Calculated properties

| Crystal | Symmetry | System | Method | Remark | Result | expt. |
|---|---|---|---|---|---|---|
| SnZrSrBaO₆ | P4₂/m | - | DFT-PBEsol | - | formation energy -2.86 eV/atom | - |
| K4InTaCl12 | R-3m | - | HSE06@PBE | - | calculated smallest direct gap 3.259 eV | - |
| NbTa₅C₆ | P3̄m1 | - | PET-MAD-S 1.6 (machine-learned potential) | - | shear modulus (Hill average) 136.6 GPa; Young's modulus (Hill average) 346.4 GPa; elastic constant C11 424.1 GPa; elastic constant C12 133.0 GPa; elastic constant C13 190.9 GPa; elastic constant C33 360.5 GPa | - |
| Fe | Fm-3m | - | DFT-PBEsol | doubtful | lattice constant a 3.404 Å; density 9.408 g/cm³; mean distance to the nearest neighbour 2.407 Å | a = 3.59 Å (γ, fcc); Fe (Fe I, Im-3m): density 7.84 g/cm³ |
| AlBN₂ | P3m1 | +4.5% biaxial strain in the (0001) plane, other dimensions held | HSE06@PBE | - | calculated smallest direct gap 5.542 eV | - |
| orthorhombic GeS | Pnma | +2% uniaxial strain along [001], other dimensions held | HSE06@PBE | - | calculated smallest direct gap 1.886 eV | unstrained GeS (Pnma): smallest direct gap 1.59 eV (single crystal, 295 K, photoreflectance) |
| epsilon-FeSi | - | - | HSEsol | doubtful: the k-points may have missed a band edge, or a crossing of bands | calculated band gap 1.43 eV | band gap 0.06 eV (ε, B20) |
| HfB₂ | P6/mmm | on the lattice of AlB2 | DFT-PBE | - | density of states within about 0.2 eV of the Fermi level 0.088 states/eV per atom | - |
| SnPbBi₂O₆ | Pmm2 | - | PBE0 | - | calculated smallest direct gap 2.753 eV | - |
| Zn₂Ge₂Se₃Te₃ | Cm | on the lattice of Zn2Si2Se3Te3 | RPBE+D3 | doubtful | density of states within about 0.2 eV of the Fermi level 0.428 states/eV per atom | - |
| CrKS₂ | R3̄m | - | DFT (r2SCAN) | - | largest spin moment on one atom 3.097 μB | ordered moment 3.04 μB (powder, for Cr, neutron diffraction) |
| ordered In₀.₅Al₀.₅N | P3m1 | - | MACE-MPA-0 (machine-learned potential) | - | volume 13.2 Å³/atom | - |